Computed values

Formula	Space group	Case	Method	Remark	Result	lab value
Ir4CuAuZn6	C2/m	Immm order	DFT-r2SCAN	-	density of states N(E) averaged over approximately E_F ± 0.4 eV 0.237 states/eV per atom; ΔE relative to the C2/m configuration -2.995 meV per atom	-
triclinic PdTe2Br6	P-1	-	rVV10	-	harmonic average of the effective mass of holes over crystal directions 1.481 m_0; modulus of rigidity (Hill average) 5.13 GPa; polycrystalline Young's modulus (Hill) 13.83 GPa; Hill-averaged Poisson ratio 0.348	-
monoclinic Ba2MnP2O8	C2/m	+1.6% biaxial strain parallel to (001)	CHGNet 0.3.0 (machine-learned potential)	-	E_strained − E_unstrained 2.759 meV per atom; average in-plane stress (σ_xx + σ_yy)/2 (tensile > 0) 1.601 GPa	-
monoclinic NbTa3C2	C2/m	-	PET-MAD-S 1.6 (machine-learned potential)	-	volume per atom 13.9 Å³ per atom	-
orthorhombic BaMgF4	Cmcm	+1% strain applied along the [010] axis	MACE-MPA-0 (machine-learned potential)	-	volume per atom 15.4 Å³ per atom	unstrained BaMgF4 (Cmc21): volume = 14.47 Å³/atom (150 K, diffraction)
Sn4GeS4Se6	P3m1	-	MACE-MPA-0+D3(BJ) (machine-learned potential)	-	modulus of rigidity (Hill average) 17.29 GPa; polycrystalline Young's modulus (Hill) 44.21 GPa; elastic stiffness c11 100.3 GPa; elastic stiffness c12 41.18 GPa; elastic stiffness c13 10.21 GPa; elastic stiffness c33 32.98 GPa	-
tetragonal Ca3Cu2O4Cl2	I4/mmm	+1% biaxial strain parallel to (100)	DFT-r2SCAN	-	lattice parameter c 21.65 Å; density ρ 3.946 g/cc; avg. NN distance r_NN 2.234 Å; shortest O–neighbor distance in the first coordination shell 1.914 Å; longest O bond length in the first coordination shell 1.944 Å; strain perpendicular to the (100) plane -0.593 %	unstrained Ca3Cu2O4Cl2 (I4/mmm): a = 3.861, c = 21.349 Å (powder X-ray diffraction)
tetragonal Ni6SiGe	P4/mmm	ordered P4/mmm structure with 67% unlike-atom pairs	DFT-HSE06	-	computed VBM–CBM gap 0.00 eV	-
tetragonal Al4GaN5	I-4	-	DFT-r2SCAN	-	K_0 209 GPa	-
rhombohedral Pb3Zn4S3Te4	R3m	-	DFT-PBEsol	-	computed VBM–CBM gap 0.00 eV	-
double perovskite Sr2CrSbO6	C2/m	parallel spin alignment	DFT-HSE06	-	net magnetic moment μ 0.30 μB per atom	-
orthorhombic Ag5Cu2Au	Amm2	-	TM	doubtful: it includes the strain energy of another functional's geometry	E_f 0.05 eV/atom	-
trigonal Zn8S5Se2Te	P3m1	-0.75% biaxial strain parallel to (0001)	DFT-r2SCAN	-	strain perpendicular to the (0001) plane 0.451 %	-
cubic CdCo3V4O12	Im-3	-	DFT-PBEsol	-	net magnetic moment μ 0.40 μB per atom	-
trigonal Nb3Ru2Mo4	P-3m1	-	DFT-r2SCAN	doubtful	density of states N(E) averaged over approximately E_F ± 0.2 eV 0.933 states/eV per atom; elastic stiffness c11 363.2 GPa	-
rhombohedral Y5C	R-3m	-	DFT-r2SCAN	-	a 3.603 Å; lattice parameter c 45.43 Å; density ρ 4.454 g/cc; avg. NN distance r_NN 3.032 Å; shortest C–neighbor distance in the first coordination shell 2.479 Å; longest C bond length in the first coordination shell 2.479 Å	-